DFT results

r²SCAN run on Zr₂TiPd₂Si₃ (Cmc2₁, orthorhombic) finished: calculated band gap = 0.00 eV
MACE-MPA-0 (machine-learned potential) run on MnNi₂Co₃ (C2/m, monoclinic) finished: lowest optical phonon at the zone centre (negative if imaginary) = 137.4 cm⁻¹
HSE06 run on Ag₂SnSiTe₄ (P1, triclinic), uniaxial strain ∥ [010]: +4.5% finished: calculated smallest direct gap = 0.674 eV
PBEsol run on Au₂Ag₆Bi (Immm, orthorhombic) finished: formation energy = 0.03 eV/atom
PBEsol run on Ag12In3Bi (Im-3m), -2.4% uniaxial strain along [001] finished: energy relative to the unstrained cell = 0.740 meV/atom, uniaxial stress, positive in tension = -0.296 GPa
HSE06 run on Co₃AsO₈ (R-3m, rhombohedral), at 20 gigapascals finished: largest spin moment on one atom = 0.530 μB
r²SCAN run on Lu₂ZnNi₂ (Immm, orthorhombic), uniaxial strain ∥ [100]: -3% finished: density of states within about 0.2 eV of the Fermi level = 0.617 states/eV per atom, energy relative to the unstrained cell = 5.620 meV/atom, uniaxial stress, positive in tension = -3.260 GPa
TM run on BaIrPbO₆ (P312, trigonal) finished: net magnetic moment = 0.31 μB/atom
HSE06 run on Ca4Hf3O10 (I4/mmm) finished: volume = 13.7 Å³/atom
PET-OMat-S (machine-learned potential) run on HfSe₂ (P6₃/mmc, hexagonal) (remark: doubtful: it includes the strain energy of another functional's geometry) finished: energy relative to the Pnma structure = -74.66 meV/atom
HSE06 run on NbWCoCu (Pmm2, orthorhombic), using the NbWIrCu cell parameters finished: density of states within about 0.2 eV of the Fermi level = 0.540 states/eV per atom, mean Fermi velocity = 4.643 10⁵ m/s
PBEsol run on CrTi₂MoN₄ (R3m, rhombohedral) finished: formation energy = -1.20 eV/atom
optB88-vdW run on WPt₄Ag₃ (I4/mmm, tetragonal) finished: density of states within about 0.2 eV of the Fermi level = 0.574 states/eV per atom
HSE06 run on AgGaS₂ (R-3m, rhombohedral), +2.25% [11-20]/[1-100] shear strain finished: calculated band gap = 1.72 eV; vs experimental value: unstrained AgGaS2 (I-42d): band gap 2.7 eV (77 K, photoluminescence excitation)
SevenNet-0 (machine-learned potential) run on OsIn₃ (P4₂/mnm, tetragonal) finished: bulk modulus = 81 GPa
WC run on orthorhombic SiS2 (Ibam) finished: median energy of the optical transitions = 7.226 eV
PBEsol+SOC run on CoNi₂Hg (P4/mmm, tetragonal), using the CoNi₂Zn cell parameters finished: net magnetic moment = 0.61 μB/atom
PBEsol run on Rb₂NaSmCl₆ (Fm-3m, cubic), using the Cs₂NaSmCl₆ cell parameters finished: density of states within about 0.2 eV of the Fermi level = 1.119 states/eV per atom, spin polarisation near the Fermi level = 100 %, largest spin moment on one atom = 5.044 μB
r²SCAN run on ZrTaFe₇ (Cm, monoclinic) finished: density of states within about 0.2 eV of the Fermi level = 0.599 states/eV per atom, spin polarisation near the Fermi level = -20.91 %, largest spin moment on one atom = 2.458 μB
PBEsol run on KLaHf2O6 (P4/mmm) finished: shear modulus (Hill average) = 97.54 GPa, Young's modulus (Hill average) = 247.7 GPa, elastic constant C11 = 345.9 GPa, elastic constant C12 = 71.28 GPa, elastic constant C13 = 101.3 GPa
PBEsol run on Au7In2Ga2 (C2/m), -1.5% biaxial strain in the (001) plane finished: longest distance from Ga to its first shell of neighbours = 2.706 Å, strain normal to the (001) plane = 2.518 %
HSE06 run on Y₄PdO₇ (C2/m, monoclinic), using the La₄PdO₇ cell parameters finished: calculated band gap = 1.99 eV
PBEsol run on Ni₁₂AlP₃ (P4/mmm, tetragonal), (100) biaxial strain, ε = -0.8% finished: density of states within about 0.4 eV of the Fermi level = 0.736 states/eV per atom, energy relative to the unstrained cell = 1.355 meV/atom, mean in-plane stress, positive in tension = -2.613 GPa
PET-OMat-S (machine-learned potential) run on ScAgV₂O₇ (C2, monoclinic), uniaxial strain ∥ [100]: -1.6% finished: energy relative to the unstrained cell = 0.930 meV/atom, uniaxial stress, positive in tension = -1.275 GPa
MS-B86bl run on WTe₂F (R-3m, rhombohedral) (remark: doubtful: it includes the strain energy of another functional's geometry) finished: formation energy = -0.20 eV/atom
r2SCAN+D3(BJ) run on C₆F₂N₄S₂ (P2₁/c, monoclinic), at 6 gigapascals finished: volume = 11.2 Å³/atom
HSE06 run on K₂PdSe₂ (Cmc2₁, orthorhombic), using the K₂PdS₂ cell parameters finished: calculated band gap = 2.15 eV
r²SCAN run on SrMnSb₂ (P4/nmm, tetragonal) finished: largest spin moment on one atom = 4.263 μB; vs experimental value: SrMnSb2 (orthorhombic Pnma): ordered moment 3.8 μB (for Mn, neutron diffraction)
HSE06 run on SiO₂ (P6₃22, hexagonal) finished: volume = 16.0 Å³/atom; vs experimental value: SiO2 (P3221): volume 12.55 Å³/atom (diffraction)
PET-OMAD-S+D3(BJ) (machine-learned potential) run on WMo₂S₂Se₄ (Cm, monoclinic), (001) biaxial strain, ε = -3.6% finished: volume = 17.1 Å³/atom
PET-OMat-S (machine-learned potential) run on MgPtGa (I4mm, tetragonal) finished: shear modulus (Hill average) = 32.18 GPa, Young's modulus (Hill average) = 87.18 GPa, elastic constant C11 = 122.7 GPa, elastic constant C12 = 112.1 GPa, elastic constant C13 = 73.58 GPa, elastic constant C33 = 138.3 GPa
BLYP run on Sr₃Ag₂Zn₂Sb₄ (P-3m1, trigonal), +4.5% [1-100]/[0001] shear strain finished: density of states within about 0.4 eV of the Fermi level = 0.072 states/eV per atom